{"compound": "FeBi2F8", "space_group": "C2/m", "system": "(100) surface, 9.3 Å film", "method": "HISS", "E_vac − E_VBM [eV]": 5.70}
{"compound": "tetragonal Cs2GeBrCl4I", "space_group": "I4mm", "method": "r2SCAN meta-GGA", "density [g/cm^3]": 3.767, "average nearest-neighbor distance ⟨dNN⟩ [angstrom]": 2.704, "cell length a [angstrom]": 7.768, "c [angstrom]": 10.04, "avg. NN distance (Cl) [angstrom]": 2.331, "avg. NN distance (Br) [angstrom]": 2.480}
{"compound": "orthorhombic Rh3IrY2Ge4", "space_group": "C222", "system": "Bi dopant on a Ge site (Bi_Ge) (next to 1 Ge and 4 Rh), 1 in 12", "method": "optB88-vdW", "near-Fermi-level density of states (DOS, window half-width ≈ 0.4 eV) [states/eV per atom]": 0.481}
{"compound": "tetragonal Ni2Fe", "space_group": "I4/mmm", "system": "(110) facet, 3.5 Å film", "method": "DFT (PBEsol)", "near-Fermi-level density of states (DOS, window half-width ≈ 0.2 eV) [states/eV per atom]": 1.131, "spin polarisation near the Fermi level [%]": -64.89, "maximum atom-resolved spin moment [Bohr magnetons]": 2.897}
{"compound": "orthorhombic Zn2Ba", "space_group": "Imma", "method": "DFT (PBEsol)", "E_f [eV per atom]": -0.18}
{"compound": "In5Al3P3As5", "space_group": "Pm", "system": "neutral As-on-P antisite (next to 4 In), 32-atom cell, from the pure elements", "method": "r2SCAN+D3(BJ)-ATM", "formation energy E_f [eV]": 0.10}
{"compound": "hexagonal CuFe3Sc2", "space_group": "P63/mmc", "system": "(10-10) facet, 4.2 Å film", "method": "DFT (PBEsol)", "near-Fermi-level density of states (DOS, window half-width ≈ 0.2 eV) [states/eV per atom]": 1.211, "spin polarisation near the Fermi level [%]": -42.53, "maximum atom-resolved spin moment [Bohr magnetons]": 2.340}
{"compound": "monoclinic Ni5PtGeSi5", "space_group": "Pm", "system": "neutral interstitial B atom (B_i), 24-atom cell", "method": "r2SCAN meta-GGA", "near-Fermi-level density of states (DOS, window half-width ≈ 0.4 eV) [states/eV per atom]": 0.315}
{"compound": "Bi4MoWO12", "space_group": "C2", "method": "SCAN", "remark": "doubtful: it includes the strain energy of another functional's geometry", "ΔH_mix relative to Bi2WO6 (Aea2) and Bi2MoO6 (Aea2) [meV/atom]": 0.754}
{"compound": "CaLa2Ag6", "space_group": "P6/mmm", "method": "r2SCAN+SOC", "near-Fermi-level density of states (DOS, window half-width ≈ 0.4 eV) [states/eV per atom]": 0.652}
{"compound": "orthorhombic Zr4N", "space_group": "Cmce", "system": "(110) facet, 5.6 Å film", "method": "DFT (PBEsol)", "work function Φ [eV]": 3.42}
{"compound": "rhombohedral In3ScSi4O14", "space_group": "R-3m", "method": "DFT (PBEsol)", "E_f [eV per atom]": -2.53}
{"compound": "Mg3BeC4N8", "space_group": "I222", "method": "PET-OMat-S (machine-learned potential)", "volume per atom [Å3/atom]": 13.0}
{"compound": "Sc2Pd", "space_group": "Fd-3m", "system": "Hf substituting for Sc (14-fold site), 1 in 16", "method": "r2SCAN meta-GGA", "cell length a [angstrom]": 12.44, "relative change in volume per atom [%]": -0.170}
{"compound": "Sc2IrAl", "space_group": "Fm-3m", "system": "neutral Al vacancy, 32-atom cell", "method": "DFT (PBEsol)", "near-Fermi-level density of states (DOS, window half-width ≈ 0.4 eV) [states/eV per atom]": 0.475}
{"compound": "trigonal MnMgTeO6", "space_group": "P312", "system": "neutral Te interstitial (Te_i), 27-atom cell, from the pure elements", "method": "r2SCAN+rVV10", "remark": "not the ground state", "formation energy E_f [eV]": 5.96}
{"compound": "orthorhombic FeLi2Br4", "space_group": "Cmmm", "method": "r2SCAN meta-GGA", "remark": "doubtful", "theoretical HOMO-LUMO gap [eV]": 0.723}
{"compound": "cubic PtMgAs", "space_group": "F-43m", "system": "(110) facet, 8.6 Å film", "method": "vdW-DF-cx", "remark": "doubtful: it includes the strain energy of another functional's geometry", "surface energy σ [J/m2]": 1.10}
{"compound": "orthorhombic InHg2CsSe4", "space_group": "I222", "system": "As dopant on a Se site (As_Se), 1 in 16", "method": "DFT-LDA", "remark": "doubtful", "theoretical widest band gap in the vicinity of the Fermi level [eV]": 0.649}
{"compound": "Co8Si", "space_group": "I4/mmm", "method": "r2SCAN+rVV10", "near-Fermi-level density of states (DOS, window half-width ≈ 0.2 eV) [states/eV per atom]": 0.675, "spin polarisation near the Fermi level [%]": -59.32, "maximum atom-resolved spin moment [Bohr magnetons]": 1.837}
{"compound": "SnNi5As2", "system": "(001) thin film, about 11 Å thick (on the ordered crystal's own axes)", "method": "AM05", "work function Φ [eV]": 4.86}
{"compound": "orthorhombic CuSn3O4", "space_group": "Amm2", "system": "isolated sheet, 1 layer", "method": "HSE12s", "remark": "doubtful", "work function Φ [eV]": 4.79}
{"compound": "monoclinic Sn3HfS4Se4", "space_group": "Cm", "method": "rVV10", "compression modulus [GPa]": 34}
{"compound": "rhombohedral Cu4Pt3", "space_group": "R3", "method": "DFT (PBEsol)", "near-Fermi-level density of states (DOS, window half-width ≈ 0.4 eV) [states/eV per atom]": 0.705}
{"compound": "layered perovskite RuSr2O4", "space_group": "I4/mmm", "method": "SevenNet-l3i5 (machine-learned potential)", "volume per atom [Å3/atom]": 14.1, "experimental value": "volume = 13.60 Å³/atom (diffraction)"}
{"compound": "monoclinic ordered MgSi0.5Ge0.5O3", "space_group": "C2/m", "method": "r2SCAN meta-GGA", "electron band mass [m_0]": 0.38}
{"compound": "orthorhombic BiSrAs", "space_group": "Cmcm", "system": "(001) facet, 6.5 Å film", "method": "r2SCAN meta-GGA", "remark": "doubtful", "near-Fermi-level density of states (DOS, window half-width ≈ 0.2 eV) [states/eV per atom]": 0.670}
{"compound": "hexagonal CaC6", "space_group": "P63/mmc", "system": "neutral Ca interstitial (Ca_i), 42-atom cell", "method": "DFT-LDA", "remark": "doubtful: the cell, or its vacuum, may be too small for this result", "near-Fermi-level density of states (DOS, window half-width ≈ 0.4 eV) [states/eV per atom]": 0.188}
{"compound": "cubic K2CsSb", "space_group": "Fm-3m", "system": "(110) facet, 12.1 Å film", "method": "MACE-MPA-0 (machine-learned potential)", "surface energy σ [J/m2]": 0.20}
{"compound": "monoclinic Al5TaTi4", "space_group": "P2/m", "system": "(110) facet, 10.3 Å film", "method": "optB88-vdW", "near-Fermi-level density of states (DOS, window half-width ≈ 0.2 eV) [states/eV per atom]": 0.945}
{"compound": "BeHgGeSe4", "space_group": "I-4", "method": "r2SCAN meta-GGA", "cell length a [angstrom]": 5.720, "c [angstrom]": 10.39}
{"compound": "tetragonal Nb4Ta3CN6", "space_group": "I4mm", "method": "r2SCAN meta-GGA", "near-Fermi-level density of states (DOS, window half-width ≈ 0.4 eV) [states/eV per atom]": 0.404}